Computed values

Measurements on SrMnO3 (6-layer polytype, P63/mmc) at ambient pressure find a bulk modulus of 143.7 GPa (powder, synchrotron XRD in diamond anvil cell). We ran rVV10 on SrMnO3 [Pm-3m] (at 4.5 GPa) and found that its bulk modulus K is 193 GPa.
We ran DFT (PBEsol) on TaVC2 [P4/mmm, tetragonal] and found that its heat of formation is -0.55 eV atom⁻¹.
When MnPd2Bi [Pmma] is calculated with DFT (PBE), the a is 9.377 Å, the lattice constant b is 5.999 Å and the cell parameter along the c axis is 5.127 Å.
We ran PBE+D3(BJ) on In8TeSSe6 [R3m] (-1% biaxial strain in the (0001) plane) and found that its effective mass of electrons is 0.09 m_0.
When CdI2-type SnSe2 (+1.5% uniaxial deformation along [1-100], cell otherwise fixed) is calculated with DFT-LDA, the softest optical mode frequency at q = 0 (negative if unstable) is 127.8 cm⁻¹.
We ran PET-OMat-S (machine-learned potential) on FeMgF4 [Cmmm, orthorhombic] (remark: without LO-TO splitting) and found that its highest optical phonon frequency at Γ is 482 cm⁻¹.
When ZnCdS2 [P3m1, trigonal] (ordering with P3m1 symmetry, 12% of pairs unlike) is calculated with DFT (PBEsol), the atomic volume is 21.9 A^3/atom.
In experiments on unstrained BN (hexagonal, P63/mmc), the density is 2.2 g/cm³. In experiments on unstrained BN (hexagonal, graphite-type, P63/mmc), a = 2.504 Å. We ran rev-vdW-DF2 on h-BN (uniaxial strain ∥ [1-100]: -1%) and found that its a is 2.493 Å, its cell parameter along the c axis is 6.544 Å, its ρ is 2.326 g cm⁻³, its ⟨d_NN⟩ is 1.438 Å, its min. B–1NN distance is 1.438 Å and its longest B–X distance (X = first-shell neighbor) is 1.446 Å.
We ran DFT (PBE) on Ti4O5 [I4/m, tetragonal] (external pressure of 6 GPa) and found that its volumetric change is -2.713 %.
We ran DFT-LDA on MgSn2O3 [Cmm2, orthorhombic] and found that its calculated band gap is 0.47 eV.
We ran DFT (PBEsol) on CrTi6C4Al [P-6m2, hexagonal] and found that its net magnetization is 0.18 μ_B/atom.
When WTi [Pm-3m, cubic] (+0.5% (001) biaxial strain) is calculated with DFT (PBE) (remark: without LO-TO splitting), the highest optical phonon frequency at Γ is 239 cm⁻¹.
We ran MACE-MPA-0 (machine-learned potential) on SrLi4Se2I2 [P4/mmm, tetragonal] and found that its atomic volume is 29.0 A^3/atom.
When HfTiO4 [Cm] (+3% biaxial strain in the (010) plane) is calculated with r2SCAN meta-GGA, the average in-plane stress (tensile positive) is 8.963 GPa.
When ZnCd3Te2Se2 [Cmm2, orthorhombic] (uniaxial strain ∥ [010]: +1.5%) is calculated with DFT-LDA, the a is 8.628 Å, the lattice constant b is 8.822 Å, the cell parameter along the c axis is 6.034 Å, the ρ is 5.899 g cm⁻³, the ⟨d_NN⟩ is 2.562 Å and the min. Cd–1NN distance is 2.636 Å.
We ran PW91 on α-Zr [P63/mmc] and found that its basal-plane ρλ is 15.06 10⁻¹⁶ Ω m² and its ρλ figure of merit for c-axis transport is 9.307 10⁻¹⁶ Ω m².
We ran DFT-LDA on RuVBa2O6 [P4/mmm, tetragonal] (remark: doubtful) and found that its spin polarisation of the electronic states near the Fermi level is 2.96 %.
We ran DFT (PBE) on GaZn2Li2Sb [Pm, monoclinic] (-2.4% (001) biaxial strain) and found that its density of states N(E) averaged over approximately E_F ± 0.4 eV is 0.160 states/eV per atom, its total energy per atom referenced to zero strain is 8.825 meV per atom and its average in-plane stress (tensile positive) is -3.332 GPa.
We ran CHGNet 0.3.0 (machine-learned potential) on BaNi2N2O8 [R-3] (remark: without LO-TO splitting) and found that its highest optical phonon frequency at Γ is 1219 cm⁻¹.
We ran DFT (PBEsol) on CdHgSTe [P3m1] (-0.5% biaxial strain in the (0001) plane) and found that its strain perpendicular to the (0001) plane is 0.404 %.
We ran PBE+D4 on BiNaO2 [C2/c, monoclinic] (uniaxial strain ∥ [001]: +1.5%) and found that its hole conductivity effective mass (directional harmonic mean) is 0.443 m_0, its total energy per atom referenced to zero strain is 1.313 meV per atom and its tension-positive uniaxial stress is 1.792 GPa.
We ran HSE06@PBE on Ba2Hf2O5S [I4/mmm] (-2.25% uniaxial strain along [110]) and found that its calculated band gap is 3.33 eV.
We ran DFT (PBEsol) on ZnMgLi2H6 [Fm-3m, cubic] and found that its hole conductivity effective mass (directional harmonic mean) is 0.515 m_0.
We ran HSE06@PBE on quartz-type AlAsO4 (uniaxial strain ∥ [0001]: -0.8%) and found that its calculated minimum direct band gap is 5.749 eV.